Computed values

hexagonal Ni₆Ge₂P (No. 189), under 4 GPa pressure; PBE; density of states within about 0.2 eV of the Fermi energy: 0.219 states/eV per atom
alpha-quartz SiO₂; HSE06; calculated Eg^dir: 7.972 eV [experimental value: SiO2 (P42/mnm): optical gap = 8.75 eV (single crystal, 290 K, optical absorption threshold)]
CsCl-type SiCo (No. 221); PBEsol; cell length a: 2.753 Å; ρ: 6.926 g/cm^3; average nearest-neighbor distance: 2.384 Å [experimental value: SiCo (B20, P213): density = 6.5 g/cm³]
trigonal SnPtS₂Se₂ (No. 156); r²SCAN+rVV10; calculated Eg^dir: 1.337 eV
monoclinic Ba₆Gd₂Al₄O₁₅ (No. 5); PBE+U; cell volume per atom: 16 A^3/atom
monoclinic Co₂PtNiSi₄ (No. 6), under 4.5 GPa pressure; GFN1-xTB (tight binding) (remark: doubtful: it relaxed to a cell whose proportions differ from the given one's by over 8%); cell volume per atom: 13 A^3/atom
calcite-type NiCO₃; PBEsol (remark: doubtful); directionally averaged hole effective mass (harmonic mean): 3.061 m0
trigonal ordered Ge₀.₀₆₂₅Si₀.₉₃₇₅ (No. 156); CHGNet 0.3.0 (machine-learned potential); cell volume per atom: 21 A^3/atom
CaPbRu2O6 (I-42m); PBE; ρ: 7.443 g/cm^3; average nearest-neighbor distance: 2.102 Å; cell length a: 5.506 Å; c: 8.028 Å; average Ca-site bond length (12 nearest neighbors): 2.792 Å
orthorhombic Ag₈S (No. 71); PBEsol; cell volume per atom: 18 A^3/atom
Si2GeSn (Cm), -3.6% uniaxial strain along [100]; PBE; cell volume per atom: 25 A^3/atom
rhombohedral Al₂Ga₂NP₃ (No. 160), under 6 GPa pressure; PBEsol; cell length a: 3.626 Å; c: 35.96 Å; ρ: 3.654 g/cm^3; average nearest-neighbor distance: 2.171 Å; shortest Ga nearest-neighbour distance: 1.930 Å; longest Ga–X distance (X = first-shell neighbor): 2.302 Å
akimotoite (MgSiO₃); PBE; ρ: 3.679 g/cm^3; average nearest-neighbor distance: 1.830 Å; cell length a: 4.783 Å; c: 13.72 Å; average Si-site bond length (3 nearest neighbors): 1.785 Å [experimental value: density = 3.8 g/cm³ (akimotoite), a = 4.72, c = 13.52 Å (ilmenite)]
monoclinic CdSnO₃ (No. 12); PBEsol; calculated energy gap: 0.4 eV [experimental value: CdSnO3 (perovskite): band gap = 3.0 eV]
hexagonal ordered Ta₀.₅Nb₀.₅C (No. 187); PBE; density of states within about 0.2 eV of the Fermi energy: 0.457 states/eV per atom; average vF: 5.808 10⁵ m/s
rocksalt TiN (No. 225); PBE; bulk modulus B0: 280 GPa [experimental value: bulk modulus = 318 GPa (rock-salt)]
Li2TiWO6 (R3), -2.25% uniaxial strain along [0001]; PBE; cell length a: 5.139 Å; c: 13.40 Å; ρ: 5.550 g/cm^3; average nearest-neighbor distance: 1.893 Å; shortest Li nearest-neighbour distance: 2.051 Å; longest Li–X distance (X = first-shell neighbor): 2.279 Å
monoclinic Ga₃Se₂S (No. 8); PBE+D3(BJ); directionally averaged hole effective mass (harmonic mean): 0.275 m0
cubic AuAgSc₂ (No. 225); PBE; density of states within about 0.2 eV of the Fermi energy: 0.824 states/eV per atom; average vF: 3.974 10⁵ m/s; shear modulus (VRH average): 33.12 GPa; E_Hill: 88.85 GPa; c11: 120.3 GPa; c12: 79.92 GPa
rhombohedral ordered InAs₀.₅Sb₀.₅ (No. 160); PBE+D4; calculated energy gap: 0.0 eV [experimental value: InAs0.5Sb0.5 (alloy, zinc blende, F-43m): band gap = 0.11 eV (film, 5 K, magneto-infrared transmission)]
FeB-type YPt (Pnma); PBEsol; cell volume per atom: 21 A^3/atom
HfO2 (Pca21); SevenNet-l3i5 (machine-learned potential); enthalpy of formation: -3.5 eV atom⁻¹ [experimental value: HfO2 (monoclinic, P21/c): formation enthalpy = -1144.7 kJ/mol (298 K)]
tetragonal RbMg₂AsSe (No. 119), (001) plane strained biaxially by -1%; PBEsol+D3; calculated Eg^dir: 0.845 eV
Zr3Sn3N8 (R3); PBE; cell volume per atom: 16 A^3/atom
diamond cubic Si; LDA; cell volume per atom: 20 A^3/atom [experimental value: volume = 20.02 Å³/atom (298 K, diffraction)]
tetragonal MoAg (No. 123), (001) plane strained biaxially by +2.4%; AM05 (remark: doubtful); E_strain: 20.40 meV/atom
ordered WTe₀.₅Se₁.₅, 2D slab; PBEsol (remark: doubtful); ionization energy: 5.2 eV
orthorhombic HfZrTi₂N₄ (No. 65), (001) plane strained biaxially by +4.5%; PET-OMAD-S (machine-learned potential); cell volume per atom: 11 A^3/atom
zincblende InP, ε_biax = +2% in the (001) plane, all other strains zero; GFN1-xTB (tight binding) (remark: without LO-TO splitting); top zone-centre optical mode: 311 cm-1 [experimental value: unstrained InP (zinc blende, F-43m): highest zone-centre phonon = 302 cm⁻¹ (confocal micro-Raman)]
rocksalt InN (No. 225); PBEsol; bulk modulus B0: 179 GPa [experimental value: bulk modulus = 163 GPa (rock-salt, high-pressure phase, zero-pressure value, energy-dispersive XRD)]
tetragonal InGaO₃ (No. 140), under 9 GPa pressure; PBE; dilatation ΔV/V: -5.559 %
orthorhombic Ti₂TaMoSi₄ (No. 25); LDA; density of states within about 0.2 eV of the Fermi energy: 0.470 states/eV per atom